Comparing methods with experiment: volume

SrHg (Pm-3m)
- calculated, DFT-PBE: 32.41 Å³/atom
- calculated, DFT (LDA): 28.56 Å³/atom
- calculated, DFT-r2SCAN: 31.25 Å³/atom
- expt.: 30.16 Å³/atom (diffraction)
- expt.: 30.93 Å³/atom (diffraction)

URu3B2 (P6/mmm)
- calculated, DFT-r2SCAN: 12.89 Å³/atom
- calculated, DFT-PBEsol: 12.58 Å³/atom
- calculated, DFT-PBE: 12.97 Å³/atom
- expt.: 12.81 Å³/atom (diffraction)

C3HI2NS (P21/c)
- calculated, r²SCAN+rVV10: 21.24 Å³/atom
- expt.: 22.12 Å³/atom (295 K, diffraction)

C15H7Cl2N4O2 (P21/c)
- calculated, r²SCAN+D3(BJ): 11.31 Å³/atom
- calculated, rVV10: 11.32 Å³/atom
- calculated, PET-MAD-S 1.6+D3(BJ) (machine-learned potential): 11.82 Å³/atom
- expt.: 11.85 Å³/atom (293 K, diffraction)

Ca2Pt3Al9 (Cmcm)
- calculated, DFT-r2SCAN: 16.93 Å³/atom
- expt.: 16.90 Å³/atom (293 K, diffraction)

C16H8Cl2N2O2S2 (P-1)
- calculated, r²SCAN+rVV10: 11.2 Å³/atom
- expt.: 11.49 Å³/atom (93 K, diffraction)

Cu2HfTe3 (C2/m)
- calculated, DFT-HSE06: 25.1 Å³/atom
- calculated, DFT-PBE: 25.42 Å³/atom
- calculated, DFT-PBEsol: 23.79 Å³/atom
- expt.: 24.42 Å³/atom (diffraction)

RbNdS2 (R-3m)
- calculated, DFT-r2SCAN: 29.54 Å³/atom
- calculated, DFT-PBEsol: 28.01 Å³/atom
- calculated, DFT-PBE: 29.86 Å³/atom
- expt.: 29.06 Å³/atom (293 K, diffraction)

C12H22Co5O14 (P-1)
- calculated, r²SCAN+rVV10: 8.81 Å³/atom
- expt.: 9.26 Å³/atom (293 K, diffraction)

ScF3 (Pm-3m)
- calculated, DFT (LDA): 15.68 Å³/atom
- calculated, PBE0: 16.39 Å³/atom
- calculated, DFT-PBE: 16.77 Å³/atom
- expt.: 16.15 Å³/atom (300 K, diffraction)

C6H20BGaO (P-1)
- calculated, r²SCAN+rVV10: 8.41 Å³/atom
- expt.: 9.39 Å³/atom (190 K, diffraction)

Rb2Ni(SeO4)2·6H2O (P21/c)
- calculated, r²SCAN+U: 11.47 Å³/atom
- expt.: 11.56 Å³/atom (293 K, diffraction)